Task: estimate the RPBE+D3 result for BaCd2P2 in P-3m1.
Answer: computed smallest direct gap 0.888 eV
Measurements on BaCd2P2 (P-3m1) find a band gap of 1.46 eV (powder, photoluminescence).

Task: estimate the PBEsol result for KLaSn2O6 in Cmmm (on the lattice of KLaTi2O6).
Answer: bulk modulus 279 GPa

Task: estimate the PBEsol result for ordered CdS₀.₅Se₀.₅ in P6₃mc (with the lattice vectors of Hg₂SSe) (remark: without LO-TO splitting).
Answer: top optical phonon 277 cm-1

Task: estimate the r2SCAN result for hcp Ru in P63/mmc.
Answer: density of states within about 0.2 eV of the Fermi level 0.752 states/eV per atom and mean Fermi velocity 7.151 10⁵ m/s

Q: What does PBE give for Li2Zn in R3m?
A: The density of states within about 0.2 eV of the Fermi level is 0.404 states/eV per atom and the mean Fermi velocity is 8.063 10⁵ m/s.

Task: estimate the PET-MAD-S 1.6 (machine-learned potential) result for ordered Sn₀.₂₅Si₀.₂₅Ge₀.₅ in P4̄m2 (uniaxial [001] strain of +3.6%) (remark: without LO-TO splitting).
Answer: top optical phonon 376 cm-1

Q: What does HSE06@PBE give for Zr₇P₄O₈ in P1̄ (+1.5% uniaxial deformation along [010], cell otherwise fixed)?
A: The computed band gap is 1.4 eV.

Task: estimate the PBEsol+SOC result for LiCdIn2 in F-43m (remark: doubtful).
Answer: density of states within about 0.2 eV of the Fermi level 0.456 states/eV per atom and mean Fermi velocity 9.831 10⁵ m/s

Q: What does r2SCAN+D3(BJ) give for ordered Cd₀.₂₅Zn₀.₇₅S₀.₅Se₀.₅ in R3m (+2.4% isotropic strain within the (112̄0) plane)?
A: The volume is 23 Å³/atom.

Q: What does SCAN give for Mg₄TiSiO₈ in F4̄3m?
A: The energy of formation is -3.2 eV/atom.

Q: What does optB86b-vdW give for GeSi₅C₆ in P3m1 (with the lattice vectors of SnSi₅C₆)?
A: The mean electron mass is 0.45 m_e.

Task: estimate the optB88-vdW result for ZrRuN2 in R-3m (+3% uniaxial strain along [11-20], other dimensions held).
Answer: energy relative to the unstrained cell 15.55 meV/atom and uniaxial stress, positive in tension 15.23 GPa

Task: estimate the PBEsol result for MnNiAl₂ in P4/mmm.
Answer: net moment 0.5 μB/atom
In experiments on Ni0.5Mn0.5Al (alloy, Pm-3m), the saturation moment per atom is 0.385 μB (4 K, vibrating sample magnetometry).

Task: estimate the MACE-MPA-0 (machine-learned potential) result for HfTa₃Si₄ in Pm.
Answer: lowest optical phonon at the zone centre (negative if imaginary) 79.50 cm⁻¹

Task: estimate the PET-OMAD-S (machine-learned potential) result for Mg₃Zn₃S₅Te in P3m1.
Answer: shear modulus (Hill average) 20.57 GPa, Young's modulus (Hill average) 55.24 GPa, elastic constant C11 89.42 GPa, elastic constant C12 47.50 GPa, elastic constant C13 38.13 GPa and elastic constant C33 99.68 GPa

Q: What does PBE+D3(BJ) give for VW₂MoS₈ in P6̄m2?
A: The energy of formation is -1.0 eV/atom.